Task: estimate the r²SCAN+rVV10 result for Sc3Cu4 (space group I4/mmm, no. 139) ((001)-plane biaxial strain: +1.6%, cell clamped out of plane).
Answer: density of states within about 0.2 eV of the Fermi level 0.515 states/eV per atom, spin polarisation near the Fermi level 29.38 % and largest spin moment on one atom 0.322 μB

Q: What does DFT (r2SCAN) give for Ga5AlAs4Sb2 (space group P3m1, no. 156) (+2.4% (0001) biaxial strain)?
A: The energy relative to the unstrained cell is 12.49 meV/atom and the mean in-plane stress, positive in tension is 3.350 GPa.

Task: estimate the DFT (r2SCAN) result for Mn4Pt2CuAg (space group C222, no. 21) ((001)-plane biaxial strain: +3%, cell clamped out of plane) (remark: doubtful: the result may have an error that comes from the set-up or the analysis).
Answer: magnetic moment 0.00 μB per atom

Q: What does DFT-PBEsol give for MnAu9Cu2 (space group P4/mmm, no. 123) (pressurized to 10 GPa)?
A: The volume is 15.4 Å³ per atom.

Q: What does ωB97X give for Au4CoSn2S7 (space group C2, no. 5) (remark: not the ground state)?
A: The largest spin moment on one atom is 2.572 μB.

Q: What does BEEF-vdW give for HfTa2VC3 (space group R3m, no. 160)?
A: The formation energy is -0.56 eV per atom.

Task: estimate the DFT (LDA) result for AuGe4CdSb4 (space group P2) (at 3 GPa).
Answer: density of states within about 0.2 eV of the Fermi level 0.417 states/eV per atom

Q: What does DFT (r2SCAN) give for Sc5SnS4 (space group I4/m, no. 87)?
A: The density of states within about 0.2 eV of the Fermi level is 0.452 states/eV per atom.

Q: What does Stillinger-Weber (force field) give for Cd3HgS2Se2 (space group R3m, no. 160) (+1.6% (11-20) biaxial strain)?
A: The energy relative to the unstrained cell is 4.722 meV/atom and the mean in-plane stress, positive in tension is 1.782 GPa.

Q: What does LDA (VWN) give for Ti6IrCo (space group I4/mmm)?
A: The density of states within about 0.2 eV of the Fermi level is 1.288 states/eV per atom, the spin polarisation near the Fermi level is -0.94 % and the largest spin moment on one atom is 0.565 μB.

Q: What does DFT (LDA) give for PdSnSe4 (space group P21/c, no. 14)?
A: The formation energy is -0.23 eV per atom.

Task: estimate the DFT (LDA) result for In6TeSe2S3 (space group P3m1, no. 156).
Answer: volume 27.1 Å³ per atom

Task: estimate the MACE-MPA-0+D3(BJ) (machine-learned potential) result for InGaAl4As4P2 (space group Cm, no. 8).
Answer: formation energy -0.38 eV per atom

Task: estimate the DFT-PBEsol result for MgHf4N5 (space group Immm) (on the lattice of MgTi4N5).
Answer: elastic Debye temperature 686.5 K

Task: estimate the DFT (r2SCAN) result for Na2PbHfSe4 (space group P2/m, no. 10).
Answer: formation energy -1.28 eV per atom

Q: What does LDA+SOC give for He (space group Im-3m, no. 229) (pressurized to 2 GPa)?
A: The electron effective mass is 0.98 electron masses.

Task: estimate the DFT (r2SCAN) result for Ag3NbO4 (space group I-42m).
Answer: hole mass (harmonic mean over directions) 1.764 m_e

Task: estimate the DFT (r2SCAN) result for Gd3Se2F4 (space group I4/mmm, no. 139) (cell parameters taken from Gd3S2F4) (remark: doubtful: the run may have ended in a false, metastable or unconverged electronic or spin state).
Answer: magnetic moment 2.28 μB per atom

Q: What does r²SCAN+D3(BJ) give for C10H10AuN2Se8 (space group P-1) (on the lattice of C10H10AuN2S8)?
A: The mean distance to the nearest neighbour is 1.392 Å and the mean distance from the Se site to its first shell of neighbours is 1.879 Å.

Q: What does DFT-PBEsol give for MgZnSiAl2 (space group I4mm, no. 107) (+1% strain applied along the [110] axis) (remark: doubtful)?
A: The refractive index at 193 nm is 0.296.

Task: estimate the DFT-PBEsol result for Y4Rh3Pt (space group P4/mmm, no. 123).
Answer: volume 19.6 Å³ per atom

Q: What does DFT (r2SCAN) give for Mo2Co4PtGeSi4 (space group I4mm)?
A: The magnetic moment is 0.34 μB per atom.

Task: estimate the DD-r²SCANH result for Si2H7NS (space group Cc, no. 9) (-0.75% (001) biaxial strain) (remark: doubtful: the cells may differ in a second way, such as a distortion that only some of them made, so their differences needn't come from the stated change).
Answer: calculated smallest direct gap 5.245 eV

Q: What does SCAN give for Ir4Zn3In3 (space group P2/m, no. 10) (cell parameters taken from Ir4In3Pb3)?
A: The density of states within about 0.2 eV of the Fermi level is 0.466 states/eV per atom.

Q: What does PET-OMAD-S (machine-learned potential) give for YAuZn (space group Pnma, no. 62)?
A: The volume is 19.8 Å³ per atom.

Task: estimate the revTPSS result for KTlCdSnSe4 (space group I222, no. 23) (remark: doubtful).
Answer: hole mass (harmonic mean over directions) 1.318 m_e

Task: estimate the PET-OMat-S (machine-learned potential) result for FeCo2Rh (space group Pnma, no. 62).
Answer: volume 11.7 Å³ per atom

Task: estimate the hybrid DFT (HSE06) result for Cs2NaSbClF5 (space group I4mm).
Answer: calculated band gap 5.00 eV

Task: estimate the DFT (LDA) result for SiGe5N8 (space group Pm, no. 6) (remark: doubtful).
Answer: hole mass (harmonic mean over directions) 6.095 m_e

Task: estimate the r²SCAN+D3(BJ) result for TiReS4 (space group P-3m1).
Answer: calculated band gap 0.00 eV

Q: What does PBEsol+SOC give for WAgCoCu (space group F-43m) (remark: doubtful)?
A: The density of states within about 0.2 eV of the Fermi level is 0.959 states/eV per atom and the largest spin moment on one atom is 0.642 μB.

Q: What does DFT-PBEsol give for W2FeB2 (space group P4/mbm, no. 127)?
A: The lattice constant a is 5.710 Å, the lattice constant c is 3.157 Å, the density is 14.36 g/cm³, the mean distance to the nearest neighbour is 2.118 Å, the shortest distance from W to its first shell of neighbours is 2.301 Å and the longest distance from W to its first shell of neighbours is 2.328 Å.
As measured, it has a = 5.69, c = 3.162 Å.